Relaxed structures from a DFT study of interstitial Mo in Si (Fd-3m)

They can include metastable forms and reference structures, such as a clean host or a free molecule. Learned potentials proposed many of the starting structures, and made any amorphous part.

A periodic cell (MoSi128, charge -1, net moment 1 μB), relaxed in r2SCAN:
129
Lattice="10.8887 -10.8887 0 10.8887 0 10.8887 0 -10.8887 10.8887" pbc="T T T"
Si 10.207 -8.843 2.043
Si 7.49 -6.13 2.042
Si 2.047 -0.68 2.049
Si 4.767 -3.401 2.051
Si 11.573 -12.933 3.405
Si 8.851 -10.209 3.405
Si 6.122 -7.483 3.406
Si 3.399 -4.761 3.405
Si 4.741 -0.706 4.745
Si 10.213 -11.572 4.766
Si 7.486 -8.847 4.764
Si 12.935 -8.844 4.771
Si 4.761 -6.121 4.766
Si 10.209 -6.125 4.764
Si 2.043 -3.404 4.771
Si 7.491 -3.402 4.771
Si 11.577 -15.646 6.136
Si 8.848 -12.93 6.128
Si 14.285 -12.935 6.135
Si 6.125 -10.207 6.127
Si 11.572 -10.208 6.128
Si 3.401 -7.484 6.127
Si 8.848 -7.485 6.126
Si 6.124 -4.763 6.127
Si 10.209 -14.291 7.492
Si 7.486 -11.57 7.489
Si 12.936 -11.564 7.493
Si 4.763 -8.846 7.488
Si 10.21 -8.846 7.488
Si 15.637 -8.847 7.485
Si 2.04 -6.129 7.494
Si 7.487 -6.124 7.488
Si 12.934 -6.128 7.485
Si 4.765 -3.402 7.492
Si 10.204 -3.401 7.483
Si 7.485 -0.698 7.49
Si 14.292 -15.654 8.848
Si 6.125 -12.932 8.85
Si 11.57 -12.926 8.848
Si 8.847 -10.207 8.85
Si 6.125 -7.485 8.85
Si 11.557 -18.372 8.853
Si 8.852 -15.659 8.85
Si 17.009 -12.922 8.852
Si 3.401 -10.208 8.85
Si 14.304 -10.208 8.853
Si 11.571 -7.485 8.851
Si 8.847 -4.762 8.85
Si 10.213 -17.006 10.213
Si 7.491 -14.294 10.209
Si 12.932 -14.29 10.207
Si 4.763 -11.572 10.212
Si 10.208 -11.569 10.211
Si 15.649 -11.573 10.213
Si 12.933 -8.85 10.21
Si 2.041 -8.841 10.209
Si 7.486 -8.847 10.212
Si 18.374 -8.845 10.225
Si 4.765 -6.123 10.211
Si 10.211 -6.121 10.213
Si 15.63 -6.102 10.24
Si 7.482 -3.4 10.209
Si 12.933 -3.404 10.207
Si 10.232 -0.704 10.238
Si 11.58 -21.089 11.581
Si 8.853 -18.371 11.558
Si 14.296 -18.376 11.572
Si 17.016 -15.653 11.572
Si 6.132 -15.644 11.582
Si 11.573 -15.649 11.572
Si 3.403 -12.934 11.574
Si 8.845 -12.928 11.572
Si 14.29 -12.931 11.572
Si 19.73 -12.939 11.583
Si 6.124 -10.209 11.573
Si 11.567 -10.206 11.571
Si 17.008 -10.21 11.559
Si 8.848 -7.484 11.572
Si 14.282 -7.491 11.582
Si 11.571 -4.759 11.575
Si 12.931 -17.014 12.931
Si 10.206 -14.293 12.932
Si 15.656 -14.288 12.931
Si 7.491 -11.564 12.937
Si 12.931 -11.567 12.931
Si 18.371 -11.563 12.93
Si 10.204 -8.851 12.936
Si 4.77 -8.842 12.937
Si 15.655 -8.849 12.932
Si 7.481 -6.129 12.936
Si 12.928 -6.126 12.938
Si 10.206 -3.407 12.941
Si 14.29 -21.087 14.291
Si 11.572 -18.377 14.295
Si 17.01 -18.369 14.309
Si 8.844 -15.653 14.294
Si 19.724 -15.65 14.293
Si 14.29 -15.647 14.288
Si 6.136 -12.933 14.291
Si 11.572 -12.933 14.289
Si 17.017 -12.927 14.294
Si 8.851 -10.211 14.309
Si 14.291 -10.205 14.294
Si 11.572 -7.494 14.291
Si 7.485 -8.846 15.638
Si 10.233 -6.099 15.635
Si 15.646 -17.005 15.65
Si 12.931 -14.291 15.656
Si 18.37 -14.291 15.659
Si 10.215 -11.576 15.651
Si 15.653 -11.567 15.653
Si 12.929 -8.85 15.66
Si 16.96 -21.146 16.965
Si 14.304 -18.37 17.013
Si 19.783 -18.321 16.964
Si 11.569 -15.654 17.017
Si 17.012 -15.664 17.011
Si 8.85 -12.917 17.013
Si 14.294 -12.928 17.016
Si 11.556 -10.21 17.013
Mo 18.374 -19.733 18.373
Si 18.373 -16.993 18.379
Si 15.658 -14.293 18.371
Si 12.929 -11.565 18.371
Si 10.222 -8.845 18.374
Si 14.29 -15.648 19.729
Si 11.575 -12.935 19.729
Si 19.781 -21.149 19.789
Si 16.964 -18.317 19.785

A periodic cell (MoSi128, charge +1, net moment 1 μB), relaxed in r2SCAN with forces of up to 0.11 eV/Å left:
129
Lattice="10.8887 -10.8887 0 10.8887 0 10.8887 0 -10.8887 10.8887" pbc="T T T"
Si 10.204 -8.844 2.039
Si 7.491 -6.134 2.037
Si 4.759 -3.395 2.048
Si 2.042 -0.683 2.041
Si 11.567 -12.927 3.402
Si 8.844 -10.205 3.397
Si 6.129 -7.49 3.397
Si 3.407 -4.768 3.404
Si 4.726 -0.704 4.738
Si 10.206 -11.566 4.76
Si 7.487 -8.847 4.763
Si 12.924 -8.843 4.761
Si 4.769 -6.129 4.762
Si 10.206 -6.126 4.763
Si 2.042 -3.403 4.756
Si 7.491 -3.411 4.758
Si 11.579 -15.643 6.134
Si 8.845 -12.928 6.12
Si 14.282 -12.939 6.134
Si 6.125 -10.207 6.122
Si 11.567 -10.206 6.121
Si 3.406 -7.489 6.12
Si 8.847 -7.486 6.123
Si 6.128 -4.766 6.121
Si 10.206 -14.286 7.483
Si 7.487 -11.567 7.483
Si 12.926 -11.567 7.483
Si 4.766 -8.847 7.484
Si 10.206 -8.848 7.483
Si 15.631 -8.823 7.503
Si 2.048 -6.127 7.482
Si 7.486 -6.126 7.484
Si 12.927 -6.128 7.481
Si 4.765 -3.408 7.483
Si 10.21 -3.408 7.482
Si 7.497 -0.738 7.489
Si 8.858 -15.659 8.848
Si 14.292 -15.653 8.842
Si 6.126 -12.928 8.841
Si 11.569 -12.929 8.844
Si 3.404 -10.207 8.841
Si 8.848 -10.208 8.843
Si 14.299 -10.218 8.847
Si 6.125 -7.485 8.843
Si 11.568 -7.486 8.841
Si 8.848 -4.765 8.841
Si 11.576 -18.36 8.854
Si 17 -12.936 8.854
Si 10.218 -17.007 10.208
Si 7.49 -14.289 10.198
Si 12.931 -14.292 10.2
Si 4.765 -11.568 10.204
Si 10.209 -11.568 10.203
Si 15.646 -11.579 10.208
Si 2.046 -8.845 10.203
Si 7.486 -8.847 10.202
Si 12.929 -8.85 10.198
Si 18.361 -8.834 10.203
Si 4.764 -6.124 10.203
Si 10.207 -6.126 10.205
Si 7.485 -3.407 10.203
Si 12.923 -3.395 10.211
Si 15.591 -6.061 10.272
Si 10.235 -0.706 10.251
Si 8.856 -18.371 11.547
Si 17.009 -10.216 11.547
Si 11.581 -21.082 11.578
Si 14.292 -18.37 11.561
Si 17.01 -15.652 11.561
Si 6.144 -15.633 11.585
Si 11.574 -15.647 11.564
Si 3.405 -12.927 11.565
Si 8.852 -12.931 11.56
Si 14.287 -12.935 11.564
Si 19.722 -12.942 11.578
Si 6.127 -10.207 11.563
Si 11.572 -10.211 11.561
Si 8.846 -7.488 11.562
Si 14.273 -7.503 11.584
Si 11.567 -4.765 11.564
Si 12.929 -17.014 12.923
Si 10.209 -14.293 12.922
Si 15.653 -14.29 12.923
Si 7.488 -11.571 12.92
Si 12.933 -11.57 12.922
Si 18.371 -11.564 12.928
Si 15.661 -8.851 12.925
Si 4.763 -8.845 12.92
Si 10.21 -8.849 12.92
Si 7.484 -6.124 12.919
Si 12.922 -6.119 12.937
Si 10.211 -3.402 12.93
Si 14.282 -21.082 14.279
Si 11.566 -18.368 14.285
Si 16.997 -18.358 14.276
Si 8.853 -15.657 14.281
Si 14.286 -15.646 14.276
Si 19.721 -15.642 14.278
Si 6.139 -12.93 14.288
Si 11.577 -12.937 14.276
Si 17.008 -12.927 14.285
Si 8.865 -10.226 14.277
Si 14.297 -10.213 14.28
Si 11.569 -7.499 14.289
Si 15.643 -17.004 15.637
Si 12.931 -14.292 15.648
Si 18.37 -14.285 15.649
Si 10.221 -11.582 15.636
Si 12.939 -8.852 15.646
Si 7.485 -8.846 15.585
Si 10.231 -6.086 15.627
Si 15.654 -11.567 15.651
Si 16.999 -21.146 16.954
Si 14.295 -18.364 16.998
Si 19.786 -18.359 16.954
Si 11.571 -15.653 17.005
Si 17.003 -15.656 16.997
Si 8.866 -12.939 16.991
Si 14.293 -12.931 17.005
Si 11.579 -10.226 16.99
Mo 18.365 -19.726 18.385
Si 18.351 -16.991 18.392
Si 15.656 -14.287 18.369
Si 12.935 -11.57 18.37
Si 10.267 -8.857 18.377
Si 19.808 -21.167 19.736
Si 14.274 -15.634 19.717
Si 11.571 -12.931 19.722
Si 16.927 -18.287 19.795

A periodic cell (MoSi54, charge +2, net moment 2 μB), relaxed in HSE06:
55
Lattice="8.1665 -8.1665 0 8.1665 0 8.1665 0 -8.1665 8.1665" pbc="T T T"
Si 7.476 -6.123 2.046
Si 4.764 -3.412 2.047
Si 1.99 -0.731 2.009
Si 8.84 -10.215 3.447
Si 6.122 -7.483 3.408
Si 3.405 -4.767 3.409
Si 7.478 -8.836 4.765
Si 4.763 -6.126 4.755
Si 10.18 -6.114 4.775
Si 2.053 -3.41 4.765
Si 7.476 -3.412 4.755
Si 4.774 -0.709 4.774
Si 8.849 -12.916 6.143
Si 6.141 -10.207 6.145
Si 11.558 -10.204 6.142
Si 3.406 -7.481 6.118
Si 8.851 -7.498 6.142
Si 6.119 -4.77 6.117
Si 7.493 -11.564 7.489
Si 10.202 -8.853 7.49
Si 4.763 -8.838 7.469
Si 2.05 -6.125 7.47
Si 7.477 -6.126 7.468
Si 12.93 -6.126 7.505
Si 4.763 -3.411 7.468
Si 10.142 -3.351 7.555
Si 7.539 -0.749 7.556
Si 6.136 -12.918 8.844
Si 11.551 -12.912 8.837
Si 6.143 -7.506 8.836
Si 11.558 -7.498 8.844
Si 8.853 -15.616 8.853
Si 3.439 -10.202 8.854
Si 8.847 -10.209 8.852
Si 14.251 -10.225 8.862
Si 8.832 -4.805 8.861
Si 4.759 -6.131 10.127
Si 10.204 -11.565 10.196
Si 7.491 -8.851 10.196
Si 12.93 -8.836 10.213
Si 10.22 -6.127 10.212
Si 7.518 -3.373 10.188
Si 11.539 -15.686 11.471
Si 14.31 -12.907 11.509
Si 8.852 -12.918 11.555
Si 6.137 -10.204 11.554
Si 11.553 -10.208 11.55
Si 8.847 -7.501 11.551
Mo 12.927 -14.294 12.93
Si 12.914 -11.517 12.944
Si 10.216 -8.839 12.921
Si 7.535 -6.144 12.946
Si 14.383 -15.721 14.341
Si 11.506 -12.835 14.34
Si 8.846 -10.21 14.251

A periodic cell (MoSi54, charge +1, net moment 1 μB), relaxed in HSE06:
55
Lattice="8.1665 -8.1665 0 8.1665 0 8.1665 0 -8.1665 8.1665" pbc="T T T"
Si 7.474 -6.114 2.044
Si 4.775 -3.415 2.043
Si 2.019 -0.699 2.038
Si 8.845 -10.211 3.435
Si 6.121 -7.484 3.406
Si 3.405 -4.767 3.406
Si 7.478 -8.842 4.765
Si 4.763 -6.125 4.759
Si 10.171 -6.085 4.771
Si 2.048 -3.41 4.766
Si 7.486 -3.403 4.759
Si 4.8 -0.719 4.767
Si 8.843 -12.928 6.128
Si 6.127 -10.213 6.128
Si 11.566 -10.205 6.127
Si 3.404 -7.486 6.123
Si 8.851 -7.491 6.126
Si 6.123 -4.765 6.122
Si 7.487 -11.568 7.472
Si 4.768 -8.842 7.474
Si 10.207 -8.849 7.472
Si 2.047 -6.12 7.473
Si 7.481 -6.131 7.471
Si 12.93 -6.123 7.468
Si 4.759 -3.408 7.472
Si 10.161 -3.354 7.575
Si 7.53 -0.727 7.574
Si 6.128 -12.927 8.826
Si 11.556 -12.917 8.843
Si 8.847 -10.209 8.833
Si 6.139 -7.5 8.843
Si 11.566 -7.49 8.826
Si 8.863 -15.616 8.87
Si 3.438 -10.19 8.873
Si 14.254 -10.227 8.871
Si 8.83 -4.801 8.869
Si 4.762 -6.127 10.142
Si 10.202 -11.561 10.187
Si 7.494 -8.855 10.186
Si 12.919 -8.837 10.21
Si 10.22 -6.137 10.209
Si 7.504 -3.387 10.2
Si 11.55 -15.675 11.522
Si 14.31 -12.913 11.524
Si 8.849 -12.908 11.553
Si 6.147 -10.208 11.553
Si 11.548 -10.211 11.556
Si 8.845 -7.509 11.555
Mo 12.932 -14.29 12.922
Si 12.897 -11.534 12.938
Si 10.208 -8.847 12.926
Si 7.523 -6.162 12.939
Si 14.385 -15.749 14.321
Si 11.474 -12.834 14.323
Si 8.846 -10.208 14.284

A periodic cell (MoSi54, charge -2, net moment 2 μB), relaxed in HSE06:
55
Lattice="8.1665 -8.1665 0 8.1665 0 8.1665 0 -8.1665 8.1665" pbc="T T T"
Si 7.492 -6.122 2.033
Si 4.77 -3.394 2.036
Si 2.034 -0.692 2.024
Si 8.845 -10.21 3.403
Si 6.127 -7.491 3.403
Si 3.4 -4.761 3.403
Si 10.218 -6.112 4.744
Si 4.778 -0.663 4.746
Si 7.486 -8.851 4.772
Si 4.764 -6.125 4.766
Si 2.04 -3.401 4.772
Si 7.489 -3.399 4.752
Si 8.827 -12.945 6.122
Si 6.109 -10.233 6.12
Si 11.585 -10.184 6.117
Si 3.396 -7.494 6.133
Si 8.867 -7.472 6.118
Si 6.131 -4.758 6.133
Si 7.48 -11.576 7.482
Si 4.77 -8.852 7.486
Si 10.217 -8.838 7.48
Si 2.037 -6.122 7.486
Si 7.491 -6.13 7.486
Si 12.934 -6.12 7.484
Si 4.756 -3.399 7.486
Si 10.194 -3.386 7.486
Si 7.498 -0.701 7.484
Si 8.843 -15.658 8.849
Si 6.115 -12.94 8.841
Si 8.848 -10.207 8.84
Si 11.581 -7.473 8.839
Si 8.848 -4.76 8.85
Si 11.572 -12.937 8.862
Si 3.402 -10.211 8.852
Si 14.291 -10.209 8.852
Si 6.121 -7.482 8.862
Si 10.206 -11.568 10.196
Si 12.923 -8.855 10.201
Si 7.489 -8.848 10.196
Si 4.764 -6.126 10.201
Si 10.202 -6.13 10.2
Si 7.491 -3.395 10.192
Si 11.516 -15.697 11.52
Si 14.337 -12.894 11.525
Si 8.862 -12.931 11.575
Si 6.124 -10.188 11.578
Si 11.57 -10.229 11.579
Si 8.832 -7.486 11.578
Mo 12.931 -14.291 12.918
Si 12.918 -11.587 12.917
Si 10.205 -8.852 12.919
Si 7.477 -6.135 12.917
Si 8.846 -10.21 14.284
Si 14.343 -15.696 14.385
Si 11.511 -12.891 14.383

A periodic cell (MoSi54, charge +3, net moment 3 μB), relaxed in HSE06:
55
Lattice="8.1665 -8.1665 0 8.1665 0 8.1665 0 -8.1665 8.1665" pbc="T T T"
Si 1.981 -0.741 1.976
Si 7.477 -6.128 2.051
Si 4.758 -3.414 2.051
Si 8.848 -10.208 3.446
Si 6.12 -7.481 3.409
Si 3.405 -4.771 3.41
Si 7.474 -8.837 4.757
Si 4.764 -6.124 4.755
Si 10.158 -6.131 4.77
Si 2.053 -3.414 4.758
Si 7.471 -3.417 4.759
Si 4.758 -0.731 4.768
Si 8.853 -12.907 6.15
Si 3.41 -7.477 6.117
Si 6.116 -4.774 6.118
Si 6.149 -10.203 6.15
Si 11.542 -10.214 6.152
Si 8.838 -7.513 6.151
Si 7.497 -11.559 7.495
Si 10.194 -8.86 7.498
Si 4.762 -8.834 7.466
Si 2.057 -6.125 7.468
Si 7.471 -6.125 7.469
Si 4.765 -3.416 7.466
Si 10.146 -3.341 7.544
Si 7.551 -0.744 7.542
Si 12.93 -6.128 7.551
Si 8.85 -15.606 8.842
Si 11.551 -12.91 8.845
Si 3.45 -10.206 8.842
Si 14.245 -10.21 8.841
Si 6.143 -7.507 8.844
Si 8.844 -4.81 8.843
Si 6.148 -12.907 8.857
Si 8.844 -10.21 8.865
Si 11.543 -7.512 8.859
Si 7.548 -3.341 10.142
Si 10.204 -11.566 10.202
Si 7.489 -8.85 10.203
Si 12.936 -8.838 10.217
Si 4.764 -6.126 10.154
Si 10.216 -6.123 10.217
Si 11.506 -15.717 11.484
Si 14.357 -12.863 11.484
Si 8.846 -12.914 11.553
Si 6.14 -10.21 11.552
Si 11.553 -10.208 11.551
Si 8.847 -7.504 11.554
Mo 12.929 -14.291 12.936
Si 12.936 -11.521 12.933
Si 10.224 -8.834 12.925
Si 7.533 -6.122 12.935
Si 8.848 -10.209 14.235
Si 14.357 -15.72 14.353
Si 11.506 -12.86 14.351

A periodic cell (MoSi54, net moment 2 μB), relaxed in HSE06:
55
Lattice="8.1665 -8.1665 0 8.1665 0 8.1665 0 -8.1665 8.1665" pbc="T T T"
Si 7.472 -6.113 2.03
Si 4.774 -3.415 2.031
Si 2.032 -0.688 2.041
Si 8.845 -10.21 3.417
Si 6.125 -7.488 3.4
Si 3.401 -4.764 3.4
Si 7.482 -8.845 4.764
Si 4.764 -6.125 4.752
Si 10.18 -6.084 4.775
Si 2.044 -3.406 4.764
Si 7.486 -3.402 4.751
Si 4.801 -0.711 4.776
Si 8.84 -12.932 6.126
Si 6.124 -10.216 6.128
Si 11.568 -10.202 6.126
Si 3.402 -7.486 6.12
Si 8.854 -7.487 6.123
Si 6.124 -4.765 6.12
Si 12.932 -6.122 7.418
Si 7.483 -11.574 7.477
Si 4.768 -8.841 7.475
Si 10.213 -8.841 7.476
Si 2.048 -6.119 7.474
Si 7.479 -6.133 7.472
Si 4.757 -3.409 7.474
Si 10.158 -3.355 7.563
Si 7.534 -0.728 7.562
Si 6.107 -12.944 8.811
Si 11.565 -12.928 8.847
Si 8.848 -10.208 8.833
Si 6.128 -7.49 8.847
Si 11.588 -7.471 8.812
Si 8.863 -15.623 8.868
Si 3.429 -10.192 8.869
Si 14.264 -10.227 8.866
Si 8.829 -4.795 8.867
Si 10.205 -11.565 10.186
Si 7.491 -8.851 10.186
Si 12.92 -8.837 10.198
Si 4.764 -6.125 10.168
Si 10.22 -6.138 10.197
Si 7.493 -3.398 10.204
Si 11.549 -15.673 11.546
Si 14.309 -12.914 11.546
Si 8.849 -12.918 11.554
Si 6.137 -10.205 11.554
Si 11.557 -10.213 11.556
Si 8.844 -7.5 11.556
Si 12.895 -11.541 12.945
Si 10.207 -8.85 12.92
Si 7.515 -6.163 12.943
Mo 12.932 -14.29 12.976
Si 14.401 -15.766 14.347
Si 11.458 -12.816 14.348
Si 8.845 -10.21 14.286

A periodic cell (MoSi54), relaxed in HSE06:
55
Lattice="8.1665 -8.1665 0 8.1665 0 8.1665 0 -8.1665 8.1665" pbc="T T T"
Si 7.482 -6.114 2.046
Si 4.775 -3.408 2.047
Si 2.024 -0.7 2.025
Si 8.845 -10.21 3.424
Si 6.125 -7.486 3.411
Si 3.402 -4.765 3.411
Si 7.484 -8.848 4.771
Si 4.765 -6.124 4.765
Si 10.188 -6.095 4.752
Si 2.042 -3.404 4.771
Si 7.482 -3.405 4.751
Si 4.791 -0.697 4.751
Si 8.835 -12.936 6.125
Si 6.12 -10.223 6.125
Si 11.574 -10.195 6.122
Si 3.402 -7.487 6.129
Si 8.858 -7.481 6.123
Si 6.125 -4.764 6.13
Si 7.489 -11.567 7.476
Si 4.769 -8.849 7.478
Si 10.209 -8.846 7.475
Si 2.039 -6.121 7.479
Si 7.487 -6.133 7.478
Si 12.933 -6.122 7.523
Si 4.755 -3.402 7.478
Si 10.174 -3.369 7.524
Si 7.517 -0.717 7.524
Si 6.135 -12.92 8.844
Si 11.564 -12.928 8.847
Si 8.849 -10.207 8.838
Si 6.127 -7.492 8.847
Si 11.561 -7.494 8.846
Si 8.848 -15.632 8.859
Si 3.425 -10.208 8.859
Si 14.267 -10.213 8.858
Si 8.842 -4.786 8.858
Si 10.206 -11.565 10.187
Si 7.49 -8.85 10.187
Si 12.921 -8.844 10.213
Si 4.762 -6.127 10.17
Si 10.211 -6.135 10.213
Si 7.499 -3.389 10.192
Si 11.533 -15.684 11.523
Si 14.324 -12.903 11.526
Si 8.854 -12.913 11.559
Si 6.14 -10.199 11.56
Si 11.553 -10.217 11.562
Si 8.84 -7.504 11.561
Mo 12.933 -14.289 12.902
Si 12.906 -11.553 12.921
Si 10.21 -8.846 12.92
Si 7.507 -6.152 12.922
Si 8.845 -10.21 14.272
Si 14.338 -15.7 14.355
Si 11.522 -12.883 14.355

A periodic cell (MoSi54, charge -1, net moment 3 μB), relaxed in HSE06:
55
Lattice="8.1665 -8.1665 0 8.1665 0 8.1665 0 -8.1665 8.1665" pbc="T T T"
Si 7.474 -6.109 2.033
Si 4.779 -3.413 2.035
Si 2.031 -0.69 2.037
Si 8.845 -10.21 3.413
Si 6.128 -7.49 3.403
Si 3.399 -4.762 3.403
Si 7.482 -8.849 4.772
Si 4.765 -6.125 4.756
Si 10.205 -6.093 4.761
Si 2.043 -3.403 4.771
Si 7.49 -3.397 4.756
Si 4.795 -0.684 4.761
Si 8.836 -12.944 6.118
Si 6.108 -10.224 6.121
Si 11.584 -10.194 6.119
Si 3.399 -7.487 6.125
Si 8.859 -7.474 6.115
Si 6.128 -4.763 6.125
Si 12.929 -6.123 7.407
Si 7.481 -11.576 7.468
Si 4.766 -8.845 7.481
Si 10.214 -8.84 7.467
Si 2.042 -6.121 7.482
Si 7.486 -6.13 7.48
Si 4.761 -3.404 7.481
Si 10.171 -3.358 7.548
Si 7.522 -0.718 7.547
Si 6.105 -12.948 8.807
Si 8.848 -10.208 8.83
Si 11.589 -7.469 8.809
Si 8.854 -15.634 8.872
Si 11.565 -12.926 8.854
Si 3.423 -10.197 8.875
Si 14.273 -10.219 8.872
Si 6.129 -7.492 8.854
Si 8.838 -4.78 8.868
Si 10.202 -11.563 10.195
Si 7.494 -8.853 10.194
Si 12.915 -8.839 10.203
Si 4.764 -6.125 10.169
Si 10.219 -6.14 10.199
Si 7.494 -3.395 10.201
Si 11.539 -15.684 11.523
Si 14.318 -12.909 11.529
Si 8.855 -12.924 11.57
Si 6.131 -10.198 11.57
Si 11.564 -10.222 11.574
Si 8.841 -7.494 11.571
Si 12.901 -11.571 12.934
Si 10.206 -8.853 12.924
Si 7.493 -6.154 12.929
Mo 12.928 -14.292 12.962
Si 14.401 -15.762 14.35
Si 8.844 -10.208 14.293
Si 11.45 -12.826 14.356

A periodic cell (MoSi54, charge -1, net moment 1 μB), relaxed in HSE06 with forces of up to 0.11 eV/Å left:
55
Lattice="8.1665 -8.1665 0 8.1665 0 8.1665 0 -8.1665 8.1665" pbc="T T T"
Si 7.481 -6.118 2.033
Si 4.77 -3.407 2.034
Si 2.031 -0.692 2.017
Si 8.845 -10.211 3.4
Si 6.133 -7.495 3.407
Si 3.393 -4.757 3.408
Si 7.485 -3.403 4.74
Si 7.492 -8.855 4.772
Si 4.764 -6.126 4.752
Si 10.194 -6.103 4.762
Si 2.034 -3.396 4.772
Si 4.784 -0.693 4.761
Si 8.84 -12.941 6.132
Si 6.116 -10.217 6.134
Si 11.579 -10.2 6.13
Si 3.399 -7.488 6.121
Si 8.854 -7.476 6.129
Si 6.127 -4.764 6.121
Si 7.483 -11.575 7.478
Si 4.764 -8.839 7.485
Si 10.216 -8.839 7.476
Si 2.05 -6.124 7.487
Si 7.476 -6.13 7.486
Si 12.936 -6.119 7.484
Si 4.76 -3.413 7.485
Si 10.179 -3.377 7.497
Si 7.512 -0.711 7.498
Si 8.842 -15.64 8.85
Si 6.116 -12.937 8.833
Si 3.416 -10.214 8.849
Si 8.848 -10.207 8.832
Si 14.276 -10.209 8.849
Si 11.582 -7.475 8.832
Si 8.847 -4.779 8.849
Si 11.573 -12.937 8.864
Si 6.117 -7.483 8.863
Si 10.204 -11.565 10.19
Si 7.492 -8.85 10.19
Si 12.924 -8.844 10.2
Si 4.764 -6.125 10.211
Si 10.212 -6.133 10.2
Si 7.492 -3.397 10.185
Si 11.523 -15.695 11.548
Si 8.857 -12.928 11.56
Si 14.332 -12.892 11.551
Si 6.128 -10.196 11.56
Si 11.566 -10.221 11.562
Si 8.836 -7.489 11.564
Mo 12.933 -14.29 12.922
Si 12.914 -11.555 12.932
Si 10.206 -8.851 12.911
Si 7.5 -6.143 12.932
Si 8.844 -10.212 14.273
Si 14.337 -15.699 14.379
Si 11.525 -12.883 14.377

A periodic cell (MoSi54, charge +2, net moment 2 μB), relaxed in DD-RSH-CAM:
55
Lattice="8.1665 -8.1665 0 8.1665 0 8.1665 0 -8.1665 8.1665" pbc="T T T"
Si 7.476 -6.123 2.046
Si 4.764 -3.412 2.047
Si 1.989 -0.731 2.009
Si 8.84 -10.215 3.447
Si 6.123 -7.483 3.409
Si 3.405 -4.767 3.409
Si 7.478 -8.836 4.766
Si 4.763 -6.126 4.754
Si 10.182 -6.115 4.775
Si 2.053 -3.41 4.766
Si 7.476 -3.413 4.754
Si 4.773 -0.707 4.774
Si 8.848 -12.916 6.143
Si 6.141 -10.208 6.145
Si 11.558 -10.203 6.142
Si 3.407 -7.481 6.118
Si 8.852 -7.498 6.142
Si 6.119 -4.77 6.117
Si 7.493 -11.564 7.489
Si 10.202 -8.853 7.49
Si 4.764 -8.838 7.468
Si 2.051 -6.125 7.469
Si 7.476 -6.126 7.467
Si 12.93 -6.127 7.504
Si 4.763 -3.412 7.467
Si 10.141 -3.35 7.556
Si 7.54 -0.749 7.557
Si 6.135 -12.919 8.843
Si 11.551 -12.913 8.837
Si 6.143 -7.506 8.837
Si 11.558 -7.498 8.844
Si 8.853 -15.615 8.853
Si 3.44 -10.201 8.854
Si 8.847 -10.209 8.854
Si 14.25 -10.225 8.862
Si 8.832 -4.806 8.861
Si 4.759 -6.131 10.128
Si 10.205 -11.565 10.196
Si 7.491 -8.851 10.196
Si 12.93 -8.836 10.213
Si 10.22 -6.127 10.213
Si 7.518 -3.373 10.187
Si 11.539 -15.686 11.47
Si 14.31 -12.907 11.509
Si 8.853 -12.919 11.555
Si 6.136 -10.203 11.555
Si 11.554 -10.208 11.551
Si 8.846 -7.5 11.552
Mo 12.928 -14.294 12.93
Si 12.915 -11.518 12.943
Si 10.217 -8.838 12.921
Si 7.534 -6.143 12.945
Si 8.846 -10.21 14.25
Si 14.383 -15.721 14.342
Si 11.506 -12.834 14.341

A periodic cell (MoSi54, charge +1, net moment 1 μB), relaxed in DD-RSH-CAM:
55
Lattice="8.1665 -8.1665 0 8.1665 0 8.1665 0 -8.1665 8.1665" pbc="T T T"
Si 7.474 -6.114 2.044
Si 4.775 -3.415 2.043
Si 2.019 -0.699 2.038
Si 8.844 -10.212 3.435
Si 6.121 -7.484 3.406
Si 3.404 -4.767 3.406
Si 7.478 -8.842 4.766
Si 4.763 -6.125 4.759
Si 10.173 -6.086 4.77
Si 2.048 -3.41 4.766
Si 7.486 -3.403 4.758
Si 4.799 -0.717 4.766
Si 8.842 -12.928 6.128
Si 6.127 -10.214 6.129
Si 11.566 -10.204 6.127
Si 3.404 -7.485 6.123
Si 8.851 -7.491 6.126
Si 6.123 -4.766 6.122
Si 7.488 -11.568 7.473
Si 4.768 -8.842 7.473
Si 10.207 -8.849 7.473
Si 2.047 -6.12 7.472
Si 7.481 -6.131 7.47
Si 12.93 -6.123 7.468
Si 4.758 -3.408 7.471
Si 10.161 -3.354 7.576
Si 7.53 -0.727 7.575
Si 6.128 -12.927 8.826
Si 11.556 -12.917 8.843
Si 8.847 -10.209 8.834
Si 6.139 -7.5 8.843
Si 11.566 -7.49 8.826
Si 8.864 -15.615 8.87
Si 3.439 -10.19 8.873
Si 14.253 -10.227 8.871
Si 8.829 -4.802 8.869
Si 4.762 -6.127 10.142
Si 10.202 -11.561 10.186
Si 7.494 -8.855 10.186
Si 12.919 -8.837 10.21
Si 10.22 -6.137 10.21
Si 7.503 -3.388 10.2
Si 11.551 -15.675 11.521
Si 14.309 -12.914 11.524
Si 8.85 -12.909 11.553
Si 6.147 -10.207 11.553
Si 11.548 -10.212 11.557
Si 8.844 -7.508 11.555
Mo 12.932 -14.29 12.922
Si 12.898 -11.536 12.937
Si 10.209 -8.847 12.925
Si 7.522 -6.161 12.938
Si 14.384 -15.748 14.322
Si 11.475 -12.835 14.324
Si 8.846 -10.208 14.283
